Task: estimate the HSE06 result for ferberite (iron(II) tungstate) (+2.25% biaxial strain in the (001) plane, other dimensions held).
Answer: largest spin moment on one atom 3.694 μB
In the lab, unstrained FeWO4 (P2/c) shows an ordered moment of 4.75 μB (for Fe, 30 K, neutron powder diffraction).

Q: What does PBEsol+SOC give for VS2 (Pa-3)?
A: The largest spin moment on one atom is 2.416 μB and the largest orbital moment on one atom, in size is 0.025 μB.

Q: What does GGA-PBEsol give for MnTiF<sub>6</sub> (manganese(II) hexafluorotitanate) (P-1) (-3% biaxial strain in the (010) plane)?
A: The largest spin moment on one atom is 4.247 μB.

Q: What does M06-SX give for CrCo2PdN (P4/mmm)?
A: The largest spin moment on one atom is 3.014 μB.

Task: estimate the r²SCAN result for NaTiSe2 (C2/c).
Answer: largest spin moment on one atom 0.902 μB

Q: What does GGA-PBEsol give for NaFeClBr<sub>3</sub> (P1) (on the lattice of AgFeClBr3)?
A: The largest spin moment on one atom is 3.630 μB.

Task: estimate the GGA-PBEsol result for FeCuAl (P4/nmm) (spins 90° spiral).
Answer: largest spin moment on one atom 1.533 μB, energy relative to the parallel start 151.3 meV per Fe atom and density of states within about 0.4 eV of the Fermi level 0.770 states/eV per atom

Task: estimate the HSEsol result for NiOF<sub>3</sub> (C2/m) (-0.8% uniaxial strain along [010]) (remark: doubtful: the run may have ended in a false, metastable or unconverged electronic or spin state).
Answer: largest spin moment on one atom 2.137 μB

Task: estimate the HSE06 result for Gd<sub>6</sub>CoTe<sub>2</sub> (P-62m) (-3% uniaxial strain along [0001]) (remark: doubtful).
Answer: largest spin moment on one atom 7.200 μB

Task: estimate the rVV10 result for alpha-O (C2/m) (started as C2/m).
Answer: largest spin moment on one atom 0.645 μB

Q: What does r²SCAN give for Hf3MnPd12 (P4/mmm) (+4.5% shear strain between [001] and [110]) (remark: doubtful: the result may have an error that comes from the set-up or the analysis)?
A: The largest spin moment on one atom is 4.351 μB.

Task: estimate the GGA-PBEsol result for LaCmBr<sub>3</sub>Cl<sub>3</sub> (P-6) (+3% uniaxial strain along [11-20], other dimensions held).
Answer: largest spin moment on one atom 6.731 μB, energy relative to the unstrained cell 3.034 meV/atom and uniaxial stress, positive in tension 1.288 GPa

Task: estimate the HSE06 result for Mn<sub>2</sub>Cl<sub>2</sub>BrI (Cm) (spins parallel).
Answer: largest spin moment on one atom 4.580 μB

Task: estimate the LMBJ result for Ca2OsBiO6 (R-3) (-1% biaxial strain in the (0001) plane).
Answer: largest spin moment on one atom 2.445 μB

Task: estimate the MS-B86bl result for Ce3Pt4Ge2Si2 (Immm) (at 6 GPa).
Answer: largest spin moment on one atom 0.557 μB

Task: estimate the vdW-DF-C09 result for PbMnWO<sub>6</sub> (P312) (on the lattice of BaMnWO6).
Answer: largest spin moment on one atom 2.700 μB